B1 AgBr: theory against experiment

LO phonon. Calculations give 131 cm⁻¹ with r2SCAN0, 127 cm⁻¹ with r2SCAN, 125 cm⁻¹ with PBEsol, 136 cm⁻¹ with HSE06+D3, 107 cm⁻¹ with BLYP, 115 cm⁻¹ with PBE, 132 cm⁻¹ with r2SCAN+D3, 132 cm⁻¹ with revPBE+D3, 122 cm⁻¹ with HSE06, 124 cm⁻¹ with PBE0, 116 cm⁻¹ with B3LYP, 133 cm⁻¹ with r2SCAN+rVV10, 127 cm⁻¹ with PBE+D3 and 132 cm⁻¹ with LDA. Experiment gives 139 cm⁻¹, 17.3 meV, or 140 cm⁻¹ and 138 cm⁻¹ (NaCl type).

Volume. Calculations give 25.13 Å³/atom with GFN1-xTB (tight binding), 24.73 Å³/atom with PBE0, 24.85 Å³/atom with PET-OMat (a learned potential that was trained on PBE), at its own relaxed structure and not DFT's, 21.77 Å³/atom with LDA, 24.19 Å³/atom with r2SCAN, 24.88 Å³/atom with PET-OMat-S (machine-learned potential), 23.13 Å³/atom with OFR2, 24.74 Å³/atom with PW91, 25.07 Å³/atom with SevenNet-l3i5 (machine-learned potential), 22.82 Å³/atom with PBEsol, 24.6 Å³/atom with r2SCAN-L, 25.33 Å³/atom with CHGNet 0.3.0 (machine-learned potential), 24.9 Å³/atom with PBE and 24.78 Å³/atom with HSE06. Experiment gives 24.07 Å³/atom (diffraction) and 24.04 Å³/atom (diffraction).

Young's modulus. Calculations give 26.48 GPa with PET-OMAD-S (machine-learned potential), 25.7 GPa with HSE06, 23.1 GPa with revTPSS, 26.4 GPa with PBE0, 19.7 GPa with BLYP, 30.49 GPa with GFN1-xTB (tight binding), 28.1 GPa with OFR2, 28.2 GPa with r2SCAN, 29.6 GPa with PBEsol, 22.5 GPa with B3LYP, 34.8 GPa with LDA, 30 GPa with SCAN, 32.38 GPa with PBEsol+D3(BJ) and 24.04 GPa with PBE. Measurements give 24.7 GPa and 25.3 GPa.

Lattice constant a. Calculations give 5.768 Å with SCAN, 5.763 Å with rev-vdW-DF2, 5.74 Å with r2SCAN+D3, 5.783 Å with r2SCAN, 5.673 Å with PBEsol, 5.941 Å with BEEF-vdW, 5.711 Å with HSEsol, 5.836 Å with HSE06, 5.585 Å with LDA, 5.732 Å with PBE+D3, 5.839 Å with PBE, 5.753 Å with r2SCAN+D4, 5.792 Å with r2SCANh and 5.827 Å with PBE0. Measurements give 5.77 Å (fcc), 5.78 Å (cubic) and 5.767 Å (rock salt).

Debye temperature. Calculations give 148 K with LAK, 156.6 K with LDA, 140 K with HSE06, 135.2 K with PBE, 138 K with vdW-DF2, 153.1 K with PBEsol+D3(BJ), 124 K with BLYP, 120 K with revPBE, 142 K with PBE0, 145.5 K with r2SCAN, 133 K with B3LYP, 146 K with r2SCAN+D4, 135 K with MS2 and 112 K with RPBE. Measurements give 140 K (calorimetric), 144 K (298 K, calorimetric, fitted to room-temperature data) and 145 K (single crystal).

Shear modulus. Calculations give 10.1 GPa with rev-vdW-DF2, 10.1 GPa with r2SCAN, 9.51 GPa with PBE0, 9.27 GPa with HSE06, 12.37 GPa with LDA, 9.7 GPa with AM05, 10.2 GPa with rVV10, 10 GPa with optB86b-vdW, 8.6 GPa with PBE, 10.53 GPa with PBEsol, 10.2 GPa with LAK, 11.47 GPa with PBEsol+D3(BJ), 5.77 GPa with RPBE and 8.12 GPa with B3LYP. In the lab it is 9 GPa (rocksalt) and 8.8 GPa.

Poisson's ratio. Calculations give 0.397 with PBE, 0.398 with revPBE+D3, 0.407 with MS2, 0.4 with r2SCAN+rVV10, 0.389 with HSE06+D3, 0.406 with PBEsol, 0.397 with optB88-vdW, 0.387 with r2SCAN0, 0.387 with HSE06, 0.395 with BLYP, 0.408 with LDA, 0.402 with AM05, 0.388 with PBE0 and 0.398 with r2SCAN. In the lab it is 0.401 (treated as isotropic solid), 0.399 (rock salt, single crystal, 300 K, Hill average of measured single-crystal constants, ultrasonic pulse) and 0.397 (NaCl type, polycrystal, Voigt average from single-crystal elastic constants).

Electron mass. Calculations give 0.201 m_e with revPBE+D3(BJ), 0.211 m_e with GLLB-SC, 0.217 m_e with r2SCAN+D3(BJ), 0.193 m_e with AM05, 0.603 m_e with GFN1-xTB (tight binding), 0.182 m_e with WC, 0.197 m_e with optB88-vdW, 0.195 m_e with PW91, 0.175 m_e with LDA, 0.183 m_e with PBEsol, 0.196 m_e with PBE, 0.219 m_e with r2SCAN and 0.22 m_e with r2SCAN+rVV10. In the lab it is 0.29 m_e and 0.282 mₑ (a polaron mass, not the bare band mass, by cyclotron resonance).

C12. Calculations give 46.7 GPa with LDA, 27.3 GPa with vdW-DF2, 39.71 GPa with PBEsol, 37.6 GPa with OFR2, 36.6 GPa with AM05, 34.4 GPa with LAK, 35 GPa with r2SCAN, 39.5 GPa with GFN1-xTB (tight binding), 31.6 GPa with PBE0, 35.01 GPa with MACE-MPA-0 (machine-learned potential), 31.82 GPa with PBE, 33.8 GPa with rev-vdW-DF2, 27.9 GPa with BLYP and 30.8 GPa with HSE06. In the lab it is 33 GPa (rock-salt, single crystal, 300 K) and 32.7 GPa (300 K).

C11. Calculations give 96.3 GPa with LDA, 66.5 GPa with r2SCAN, 52.5 GPa with HSE06, 78.25 GPa with PBEsol, 55.1 GPa with PBE0, 47 GPa with BEEF-vdW, 51.6 GPa with PET-OMat-S (machine-learned potential), 69.4 GPa with revTPSS, 65.1 GPa with r2SCANh, 53.02 GPa with PBE, 66.66 GPa with PBE+D3, 57.4 GPa with LAK, 85.37 GPa with GFN1-xTB (tight binding) and 77.7 GPa with vdW-DF-cx. In the lab it is 56.1 GPa (NaCl type, single crystal, 300 K) and 56.2 GPa (rock salt, single crystal).